Crystal, Symmetry, System, Functional, Remark, Result, lab value
trigonal CoTi₆S₂, "P31m, trigonal", -, SOGGA, -, density of electronic states g(E) within roughly 0.4 eV on either side of the Fermi level 0.782 states/eV per atom, -
cubic AlZnRhIr, "P4̄3m, cubic", -, DFT-r2SCAN, -, density of electronic states g(E) within roughly 0.4 eV on either side of the Fermi level 0.274 states/eV per atom; G_Hill 117.0 GPa; Young's modulus E in the Hill approximation 299.0 GPa; stiffness matrix element C11 357.5 GPa; stiffness matrix element C12 157.4 GPa; stiffness matrix element C44 129.9 GPa, -
(1 0 0)-oriented tetragonal cesium strontium chloride surface, "P4/mbm, tetragonal", 11.6 Å thick film, r²SCAN+D3(BJ), doubtful: it includes the strain energy of another functional's geometry, E_surf 0.33 J/m^2, -
RhIr2Te6, C2/m, "(110) surface, 7.9 Å film", WC, -, workfunction 4.98 eV, -
K2NiF6, Fm-3m, -, DFT-HSE06, -, calculated widest gap in the density of states around EF 4.751 eV; calculated occupied-unoccupied gap 4.751 eV, -
In3Al5PAs7, Pm, "neutral Al vacancy (site 2 of 5), 32-atom cell, from the pure elements", DFT-PBEsol, -, ΔEf 3.73 eV, -
(112̄0)-oriented trigonal Pb₂SrTe₃ surface, "P3̄m1, trigonal", 4.6 Å thick film, DFT-HSE06, -, calculated smallest valence-to-conduction band gap at the same k-point 2.638 eV, -
monoclinic PbInTlHgBr₄, "Cm, monoclinic", -, DFT-PBEsol, -, enthalpy of formation -0.77 eV/atom, -
orthorhombic Sc₄As₃S, "Cmmm, orthorhombic", "neutral S-on-As antisite defect (site 1 of 2), 32-atom supercell", OFR2, -, density of electronic states g(E) within roughly 0.4 eV on either side of the Fermi level 0.305 states/eV per atom, -
tetragonal Pd₂YMg, "P4/mmm, tetragonal", -, DFT-r2SCAN, -, density of electronic states g(E) within roughly 0.4 eV on either side of the Fermi level 0.390 states/eV per atom, -
(1 1 0)-oriented tetragonal ZnAu₂Ni surface, "P4mm, tetragonal", 6.0 Å thick film, r²SCAN+rVV10, -, E_surf 1.54 J/m^2, -
wolframite-type iron(II) molybdate, "P2/c, monoclinic", -, DFT-PBEsol, -, net spin moment 0.67 Bohr magnetons per atom, -
(1 0 0)-oriented monoclinic zirconium disulfide surface, "P2₁/m, monoclinic", 14.4 Å thick film, DFT-HSE06, -, ionization potential 6.59 eV, "ZrS2 (P-3m1): ionisation energy = 6.9 eV (single crystal, (001) face, photoemission threshold)"
monoclinic Ga₃P₂As, "C2/m, monoclinic", -, HISS+SOC, -, calculated smallest valence-to-conduction band gap at the same k-point 1.959 eV, -
monoclinic MoV₂S₆, "C2/m, monoclinic", "isolated sheet, 2L", HSE12s, -, workfunction 5.82 eV, -
trigonal AlFeF₆, "P3̄1c, trigonal", "neutral Al-on-Fe antisite defect, 48-atom supercell", r²SCAN+rVV10, -, calculated widest gap in the density of states around EF 3.159 eV; calculated occupied-unoccupied gap 3.159 eV, -
monoclinic SnGe₄, "C2/m, monoclinic", "substitutional Al impurity at the Sn site, site fraction 1/6", DFT-PBEsol, -, substitution energy -0.29 eV, -
orthorhombic CuCs₂Fr₂Br₃, "Cmmm, orthorhombic", -, DFT-PBEsol, -, enthalpy of formation -1.22 eV/atom, -
tetragonal cobalt(II) telluride, "P4/nmm, tetragonal", "substitutional Cl impurity at the Te site, site fraction 1/16", rVV10, -, density of electronic states g(E) within roughly 0.4 eV on either side of the Fermi level 1.076 states/eV per atom, -
monoclinic Bi₃TeSe₃, "P2₁/m, monoclinic", "substitutional Sb impurity at the Bi site (next to 4 Se and 2 Te), site fraction 1/12", DFT-r2SCAN, -, substitution energy 0.25 eV, -
(0 1 0)-oriented triclinic In₄Ag₅ surface, "P1̄, triclinic", 9.1 Å thick film, DFT-r2SCAN, -, mean distance to the closest neighbouring atom 2.882 angstrom; film thickness t from the outermost nuclear positions 8.403 angstrom; minimum atomic pair distance r_min 2.863 angstrom, -
orthorhombic lanthanum titanium trioxide, -, "substitutional Bi impurity at the Ti site, site fraction 1/8", BEEF-vdW, doubtful: it includes the strain energy of another functional's geometry, substitution energy 6.53 eV, -
Sr3Au4Cu2, C2/m, "Zn substituting for Cu, 1 in 6", DFT-r2SCAN, -, density of electronic states g(E) within roughly 0.4 eV on either side of the Fermi level 0.392 states/eV per atom, -
Sr2Pd, Pnma, "(001) surface, 9.6 Å film", DFT-HSE06, -, workfunction 2.43 eV, -